{"formula": "NbS4Sn", "sg": "No. 10", "xc": "r²SCAN+D3(BJ)", "volume [Å³ per atom]": 21.8}
{"formula": "Ni3O8SbZn2", "sg": "No. 166", "xc": "DFT (PBEsol)", "remark": "not the ground state", "volume [Å³ per atom]": 10.6}
{"formula": "CaIn2Li2Y", "sg": "No. 164", "xc": "HSE06 hybrid DFT", "volume [Å³ per atom]": 25.5}
{"formula": "Ge9Pb", "sg": "No. 119", "xc": "r2SCAN meta-GGA", "volume [Å³ per atom]": 24.5}
{"formula": "AsBaFMgO4", "sg": "No. 15", "xc": "DFT (PBEsol)", "volume [Å³ per atom]": 14.2}
{"formula": "Al2LaSiZn", "sg": "No. 107", "xc": "r²SCAN-L", "volume [Å³ per atom]": 19.2}
{"formula": "Au5PdZn4", "sg": "No. 65", "xc": "r²SCAN+rVV10", "volume [Å³ per atom]": 15.4}
{"formula": "Se", "sg": "R-3m", "xc": "SCAN+rVV10", "volume [Å³ per atom]": 25.6, "measured": "Se (P21/c): volume = 30.28 Å³/atom (diffraction)"}
{"formula": "Ge2InMgPd8Pt2", "sg": "No. 139", "case": "+2.4% biaxial strain in the (001) plane", "xc": "SevenNet-l3i5 (machine-learned potential)", "volume [Å³ per atom]": 16.7}
{"formula": "CdMg2Ti", "sg": "No. 123", "xc": "SG4", "volume [Å³ per atom]": 19.3}
{"formula": "MnPt9Ta2", "sg": "No. 123", "xc": "HSE06 hybrid DFT", "volume [Å³ per atom]": 15.4}
{"formula": "BiCuIn2", "sg": "No. 160", "xc": "r2SCAN meta-GGA", "volume [Å³ per atom]": 24.7}
{"formula": "SnIrF6", "sg": "R-3", "xc": "r2SCAN meta-GGA", "volume [Å³ per atom]": 14.1}
{"formula": "Au2Cu", "sg": "No. 63", "case": "+1% biaxial strain in the (001) plane", "xc": "PET-MAD-S 1.6 (machine-learned potential)", "volume [Å³ per atom]": 15.9}
{"formula": "CoIr2Pt", "sg": "No. 99", "case": "spins parallel", "xc": "r2SCAN meta-GGA", "remark": "doubtful", "volume [Å³ per atom]": 13.8}
{"formula": "AlCo6", "sg": "No. 148", "xc": "r2SCAN meta-GGA", "volume [Å³ per atom]": 11.3}
{"formula": "Ba5AuZn4", "sg": "P4/mmm", "xc": "GAM", "volume [Å³ per atom]": 37.2}
{"formula": "AlPdTi", "sg": "No. 194", "xc": "DFT (PBEsol)", "volume [Å³ per atom]": 14.9}
{"formula": "ClHgI", "sg": "No. 11", "xc": "rev-vdW-DF2", "volume [Å³ per atom]": 34.4}
{"formula": "C", "sg": "R-3m", "xc": "rVV10", "volume [Å³ per atom]": 9.1, "measured": "C (Fd-3m): volume = 5.67 Å³/atom (303 K, diffraction)"}
{"formula": "HfSe8VZr2", "sg": "No. 10", "xc": "rev-vdW-DF2", "volume [Å³ per atom]": 23.7}
{"formula": "Co2Pt2Cu3", "sg": "C2/m", "case": "+1.5% biaxial strain in the (001) plane", "xc": "EAM (force field)", "volume [Å³ per atom]": 12.3}
{"formula": "Cl3Pu", "sg": "No. 176", "xc": "DFT (PBEsol)", "volume [Å³ per atom]": 23.7, "measured": "volume = 24.99 Å³/atom (diffraction)"}
{"formula": "BeHg3SeTe3", "sg": "No. 38", "case": "at 2 GPa", "xc": "PET-OMat-S (machine-learned potential)", "volume [Å³ per atom]": 30.0}
{"formula": "AsClFe2", "sg": "No. 160", "xc": "MACE-MPA-0 (machine-learned potential)", "volume [Å³ per atom]": 17.2}
{"formula": "CaO8P2Si", "sg": "No. 15", "case": "-3.6% uniaxial strain along [001]", "xc": "PET-OMat-S (machine-learned potential)", "volume [Å³ per atom]": 11.2}
{"formula": "C2I4O2Pt2", "sg": "No. 15", "case": "-2.25% biaxial strain in the (001) plane", "xc": "PET-MAD-S 1.6+D3(BJ) (machine-learned potential)", "volume [Å³ per atom]": 27.7}
{"formula": "Co7V", "sg": "No. 187", "xc": "DFT (PBEsol)", "remark": "doubtful", "volume [Å³ per atom]": 10.5}
{"formula": "W2Mo2SeTe7", "sg": "P3m1", "xc": "rev-vdW-DF2", "volume [Å³ per atom]": 24.8}
{"formula": "Zr3Ge", "sg": "Pm-3n", "xc": "PET-OMat-S (machine-learned potential)", "volume [Å³ per atom]": 20.7}
{"formula": "BiO2", "sg": "No. 225", "xc": "r2SCAN meta-GGA", "volume [Å³ per atom]": 13.6, "measured": "BiO2 (P21/m): volume = 23.80 Å³/atom (298 K, diffraction)"}
{"formula": "C11H17NO3", "sg": "P1", "case": "+1.5% uniaxial strain along [001]", "xc": "rVV10", "volume [Å³ per atom]": 8.3, "measured": "unstrained C11H17NO3 (P1): volume = 8.79 Å³/atom (150 K, diffraction)"}